{"formula": "nickel monoboride", "sg": "P6₃/mmc", "case": "+2% biaxial strain in the (0001) plane", "xc": "PET-OMat-S (machine-learned potential)", "remark": "without LO-TO splitting", "highest Γ-point phonon frequency [cm-1]": 1189}
{"formula": "BaMnSbBi", "sg": "I4/mmm", "xc": "PET-OMat-S (machine-learned potential)", "formation energy per atom [eV atom⁻¹]": -0.43}
{"formula": "cubic gallium nitride", "case": "+1% biaxial strain in the (001) plane", "xc": "DFT (PBEsol)", "lowest q = 0 optical phonon frequency ν_opt (minus sign if imaginary) [cm-1]": 525.6, "average high-frequency dielectric constant": 6.071, "expt.": "unstrained GaN (zinc blende, F-43m): electronic permittivity = 5.35 (single crystal, 300 K)"}
{"formula": "WMo₃S₄Se₄", "sg": "P3m1", "case": "-1% biaxial strain in the (0001) plane", "xc": "GFN1-xTB (tight binding)", "remark": "doubtful: it relaxed to a cell whose proportions differ from the given one's by over 8%", "cell volume per atom [Å^3/atom]": 18.2}
{"formula": "Ni₃Cu₃Sn₂", "sg": "Pm", "xc": "DFT (PBEsol)", "formation energy per atom [eV atom⁻¹]": -0.13}
{"formula": "PbSiCSn", "sg": "Pmm2", "case": "on the lattice of GeSiCSn", "xc": "DFT (PBEsol)", "electronic density of states near the Fermi level (within about 0.2 eV) [states/eV per atom]": 0.256}
{"formula": "Te2V2O9", "sg": "Fdd2", "case": "+1% biaxial strain in the (001) plane", "xc": "DFT (PBE)", "E_strain [meV per atom]": 0.172, "average in-plane stress (tensile positive) [GPa]": 0.486}
{"formula": "WVS2Se2", "sg": "P-6m2", "xc": "MACE-MPA-0 (machine-learned potential)", "remark": "doubtful: it includes the strain energy of another functional's geometry", "formation energy per atom [eV atom⁻¹]": -0.72}
{"formula": "AgMnGeO₄", "sg": "P6₂22", "xc": "PBE+U", "max. atomic spin moment ms [μ_B]": 3.900}
{"formula": "β-lead fluoride", "xc": "GW (G0W0 from PBE)", "calculated Eg^dir [eV]": 6.647, "expt.": "band gap = 5.84 eV (298 K, reflectance)"}
{"formula": "Au₇Ag₃Sn₂Bi₃", "sg": "P3m1", "case": "at 3 GPa", "xc": "TPSS", "electronic density of states near the Fermi level (within about 0.4 eV) [states/eV per atom]": 0.345}
{"formula": "chromium monoboride", "sg": "Pnma", "xc": "DFT (PBEsol)", "mass density [g cm⁻³]": 6.363, "mean nearest-neighbour distance [Å]": 1.949, "a-axis lattice constant [Å]": 5.453, "cell length b [Å]": 2.896, "unit-cell parameter c [Å]": 4.151, "mean Cr-site bond distance (CN = 7) [Å]": 2.173, "expt.": "CrB (orthorhombic (ξ), Cmcm): density = 6.05 g/cm³ (pycnometry)"}
{"formula": "Ti₂Nb₃N₅", "sg": "P6̄m2", "xc": "DFT (PBE)", "electronic density of states near the Fermi level (within about 0.2 eV) [states/eV per atom]": 0.483}
{"formula": "rhodium ditelluride", "sg": "Pa3̄", "xc": "hybrid DFT (HSE06)", "calculated bandgap [eV]": 0.00, "expt.": "band gap = 0 eV (a metal, no gap)"}
{"formula": "spinel MgGa2O4", "sg": "Fd-3m", "xc": "GFN1-xTB (tight binding)", "bulk elastic modulus [GPa]": 105, "expt.": "bulk modulus = 192 GPa (spinel, derived from measured elastic constants)"}
{"formula": "In₄Al₂As₅Sb", "sg": "Cm", "xc": "PET-OMAD-S (machine-learned potential)", "G_VRH [GPa]": 26.31, "polycrystalline Young's modulus (Hill) [GPa]": 68.05, "ν (Hill average)": 0.293, "Vickers hardness HV from an empirical formula [GPa]": 3.973, "longitudinal sound speed in the polycrystalline material [km/s]": 4.194, "isotropic aggregate VS [km/s]": 2.268}
{"formula": "Au₃CuSn₄", "sg": "P2/m", "xc": "DFT (r2SCAN)", "electronic density of states near the Fermi level (within about 0.2 eV) [states/eV per atom]": 0.320}
{"formula": "rock-salt niobium carbide", "sg": "Fm3̄m", "xc": "rSCAN", "cell volume per atom [Å^3/atom]": 11.2, "expt.": "volume = 11.16 Å³/atom (diffraction)"}
{"formula": "AuGe₂", "sg": "Fm3̄m", "xc": "MS2", "electronic density of states near the Fermi level (within about 0.2 eV) [states/eV per atom]": 0.500, "average band velocity magnitude at EF [10⁵ m/s]": 8.811}
{"formula": "HfZr3N4", "sg": "Cmmm", "case": "+0.8% biaxial strain in the (010) plane", "xc": "DFT (PBE)", "electronic density of states near the Fermi level (within about 0.2 eV) [states/eV per atom]": 0.346, "E_strain [meV per atom]": 2.781, "average in-plane stress (tensile positive) [GPa]": 4.642}
{"formula": "NiAs-type manganese selenide", "case": "+2% biaxial strain in the (0001) plane", "xc": "PET-OMat-S (machine-learned potential)", "E_strain [meV per atom]": 4.507, "average in-plane stress (tensile positive) [GPa]": 1.802}
{"formula": "MgTe", "sg": "Fm-3m", "xc": "MACE-MPA-0 (machine-learned potential)", "cell volume per atom [Å^3/atom]": 26.8, "expt.": "MgTe (P63mc): volume = 33.00 Å³/atom (diffraction)"}
{"formula": "Fe₄TiGeO₈", "sg": "I4̄m2", "xc": "PBE+U", "formation energy per atom [eV atom⁻¹]": -2.11}
{"formula": "GeSSe", "case": "two-dimensional crystal, -1.2% uniaxial strain in its plane, at right angles to a shortest lattice vector", "xc": "DFT-LDA", "lowest q = 0 optical phonon frequency ν_opt (minus sign if imaginary) [cm-1]": 124.3}
{"formula": "CoFe₂Ni", "sg": "Pmm2", "case": "on the lattice of CoPd2Ni", "xc": "DFT (PBE)", "mean nearest-neighbour distance [Å]": 2.599, "mean Fe-site bond distance (CN = 12) [Å]": 2.668}
{"formula": "Mn₃Co₃Pt₂", "sg": "P4mm", "case": "+1.2% uniaxial strain along [110]", "xc": "DFT (PBE)", "remark": "not the ground state", "electronic density of states near the Fermi level (within about 0.2 eV) [states/eV per atom]": 0.964, "near-EF spin polarization [%]": -36.97, "max. atomic spin moment ms [μ_B]": 3.488, "E_strain [meV per atom]": 1.220, "tension-positive uniaxial stress [GPa]": 1.887}
{"formula": "monoclinic GaAlO₃", "xc": "HSE06@PBE", "calculated bandgap [eV]": 5.16, "expt.": "GaAlO3 (alloy, R-3c): band gap = 6.45 eV (film, XPS energy-loss onset)"}
{"formula": "ordered Mg₀.₅Zn₀.₅Se", "sg": "P3m1", "xc": "SevenNet-0 (machine-learned potential)", "cell volume per atom [Å^3/atom]": 25.3}
{"formula": "LaNi2Si2", "sg": "I4/mmm", "xc": "DFT (PBEsol)", "mass density [g cm⁻³]": 6.516, "mean nearest-neighbour distance [Å]": 2.490, "a-axis lattice constant [Å]": 4.078, "unit-cell parameter c [Å]": 9.574, "mean Si-site bond distance (CN = 5) [Å]": 2.371, "expt.": "a = 4.111, c = 9.69 Å (BaAl4 type)"}
{"formula": "B2 AuZn", "sg": "Pm3̄m", "case": "-1% biaxial strain in the (001) plane", "xc": "DFT (PBEsol)", "electronic density of states near the Fermi level (within about 0.2 eV) [states/eV per atom]": 0.237, "average band velocity magnitude at EF [10⁵ m/s]": 14.55, "average in-plane stress (tensile positive) [GPa]": 0.218}
{"formula": "strontium titanate", "sg": "Amm2", "xc": "DFT (PBEsol)", "electron effective mass m* [m₀]": 0.57, "expt.": "SrTiO3 (Pm-3m): electron mass = 1.8 mₑ (roughly, a density-of-states mass, at light doping, below 9 K, from the electronic specific heat, on Nb-doped single crystals)"}
{"formula": "HfCoIrSi₂", "sg": "Cmme", "xc": "SCAN", "calculated bandgap [eV]": 0.00}